| formula | space group | theory | electronic permittivity by r2SCAN | lab value |
|---|---|---|---|---|
| thorium germanate (ThGeO4) | I41/amd | r²SCAN | 3.72 | - |
| Al2InN3 | Cmc21 | r²SCAN | 5.06 | - |
| CdMgSe4Zn2 | I-4 | r²SCAN | 5.77 | - |
| OPb2Se | C2/c | r²SCAN | 10.43 | - |
| CuGaSe4Sn | I-4 | r²SCAN | 9.01 | - |
| 3R-copper(I) aluminate | - | r²SCAN | 5.26 | electronic permittivity = 5.1 (single crystal, in the basal plane, fit to refractive-index dispersion from interference fringes) |
| Be2N3P | Cmc21 | r²SCAN | 4.34 | - |
| BeHgTe2 | I-42d | r²SCAN | 9.49 | - |
| As2Mg | I4122 | r²SCAN | 9.33 | - |
| bismuth orthoborate (BiBO3) | P21/c | r²SCAN | 4.20 | - |
| hafnium carbodiimide (Hf(CN2)2) | Pbcn | r²SCAN | 4.30 | - |
| GaIn2Te4Tl | I222 | r²SCAN | 11.89 | - |